Calculated properties

formula; space group; system; functional; remark; result; lab value
alpha-LiAlO2; -; +1% equibiaxial strain in (0001); SevenNet-0 (machine-learned potential); -; average volume per atom 8 A^3/atom; unstrained LiAlO2 (P41212): volume = 10.52 Å³/atom (diffraction)
LaYTe3; P3m1; -; PBEsol; -; "elastic stiffness c13 38.57 GPa; elastic stiffness c33 45.32 GPa; elastic stiffness c44 28.33 GPa; νH 0.393; longitudinal sound speed in the polycrystalline material 3.074 km/s; transverse wave speed cT in a polycrystalline solid 1.291 km/s"; -
Li3Ni3AgO8; R-3m; +3% equibiaxial strain in (0001); PBEsol; -; "spin polarization ratio near the Fermi energy 45.45 %; maximum local spin moment 0.575 μB; strain-induced change in total energy 13.93 meV/atom; mean in-plane stress (negative in compression) 7.911 GPa"; -
HfGeSi2O8; P3m1; -; MACE-MPA-0 (machine-learned potential); -; average volume per atom 21 A^3/atom; -
RuAg; P4/mmm; -; PW91; -; "DOS near EF (about ±0.2 eV) 1.375 states/eV per atom; Fermi-surface average of vF 3.722 10⁵ m/s"; -
Ni3S4; Fd-3m; +3% strain applied along the [111] axis; optB88-vdW; -; DOS near EF (about ±0.4 eV) 0.622 states/eV per atom; -
CsSn2AsBr2; P-6m2; -; PW91; -; calculated energy band gap 0.0 eV; -
Sr2HfZrO6; Pmm2; at 9 GPa; optB88-vdW; doubtful; average volume per atom 14 A^3/atom; -
Li2VNbO6; R3; in the Li2TaNbO6 lattice; PBE; -; "mean NN distance 1.860 angstrom; mean bond length between the V site and its 6 nearest neighbours 1.961 angstrom"; -
WVN2; P4/mmm; -; SevenNet-l3i5 (machine-learned potential); -; "elastic stiffness c11 439.0 GPa; elastic stiffness c12 483.2 GPa; elastic stiffness c13 316.2 GPa; elastic stiffness c33 583.3 GPa; elastic stiffness c44 -19.06 GPa"; -
PtS2; P63mc; -; r2SCAN; doubtful: it includes the strain energy of another functional's geometry; E_form -0.5 eV atom⁻¹; PtS2 (P-3m1): formation enthalpy = -26 kcal/mol (298 K)
Nb3CN2; Immm; -; PBE; -; "a 3.131 angstrom; b-axis lattice constant 4.426 angstrom; unit-cell edge length c 9.519 angstrom; volumetric mass density 8.026 g cm⁻³; mean NN distance 2.189 angstrom"; -
Ba3ZrSn2O9; P-3m1; -; rigid-ion Morse (force field); -; average volume per atom 14 A^3/atom; -
orthorhombic SrHfO3; Pnma; (001) biaxial strain, ε∥ = +3.6%, ε⊥ = 0; PBE; -; calculated energy band gap 3.9 eV; SrHfO3 (Pnma): band gap = 6.1 eV (film, spectroscopic ellipsometry)
Ba2SrTi3O9; Pm; -; MACE-MPA-0+D3(BJ) (machine-learned potential); -; average volume per atom 13 A^3/atom; -
Bi2PbHfO6; Pmm2; -; PBEsol; -; "volumetric mass density 8.825 g cm⁻³; mean NN distance 2.126 angstrom; a 3.726 angstrom; b-axis lattice constant 7.777 angstrom; unit-cell edge length c 5.842 angstrom; mean bond length between the Hf site and its 5 nearest neighbours 2.019 angstrom"; -
SnPbSSe; -; 2D slab, biaxial in-plane strain ε = +1.5%; PET-OMAD-S (machine-learned potential); -; "strain-induced change in total energy 4.504 meV/atom; mean normal membrane stress (tension positive) 1.051 N/m"; -
BiAlPAs; P3m1; -; PET-OMat-S (machine-learned potential); -; "elastic stiffness c11 86.00 GPa; elastic stiffness c12 30.98 GPa; elastic stiffness c13 14.85 GPa; elastic stiffness c33 42.74 GPa; elastic stiffness c44 -9.40 GPa"; -
TlCu4Se3; P4/mmm; -2% strain applied along the [001] axis; PET-OMAD-S (machine-learned potential); -; average volume per atom 18 A^3/atom; -
Mg2CdCu3O6; R32; -; MACE-MPA-0 (machine-learned potential); without LO-TO splitting; top zone-centre optical mode 524 cm⁻¹; -
SnSi7; P-43m; -1% equibiaxial strain in (001); optB88-vdW; -; average volume per atom 22 A^3/atom; -
V2GaO4; Fd-3m; -2% equibiaxial strain in (110); LDA; -; average volume per atom 10 A^3/atom; -
Al5GaN6; P31m; -; LDA; -; average volume per atom 10 A^3/atom; -
rutile TiO2; P42/mnm; +4.5% uniaxial strain along [110], other dimensions held; PBE; -; calculated minimum direct energy gap 1.911 eV; unstrained TiO2 (rutile, P42/mnm): smallest direct gap = 3.2 eV
Na4SSe; P4/mmm; (001) biaxial strain, ε∥ = +2%, ε⊥ = 0; r2SCAN+D3(BJ); doubtful; orientationally averaged effective hole mass (harmonic average) 0.973 m_e; -
NiCu; P4/nmm; -; PBE; -; "a 2.525 angstrom; unit-cell edge length c 7.152 angstrom; volumetric mass density 8.906 g cm⁻³; mean NN distance 2.492 angstrom"; -
ZrRe2O8; -; 2D slab; r2SCAN; -; WF 5.3 eV; -
Sc2InAl3N6; C2/m; -; LAK; doubtful; electron band mass 0.35 m_e; -
SrCaCo2O4; I4/mmm; -; rigid-ion Morse (force field); doubtful: it relaxed to a cell whose proportions differ from the given one's by over 8%; average volume per atom 13 A^3/atom; -
Zn2SiO4; I-42m; -; LDA; -; orientationally averaged effective hole mass (harmonic average) 1.681 m_e; -
ZnTiI6; R-3; -; LDA; -; orientationally averaged effective hole mass (harmonic average) 0.320 m_e; -
Al2PAs; P-4m2; +5.4% shear strain between [100] and [001]; MS2; -; softest optical mode frequency at q = 0 (negative if unstable) 128.4 cm⁻¹; -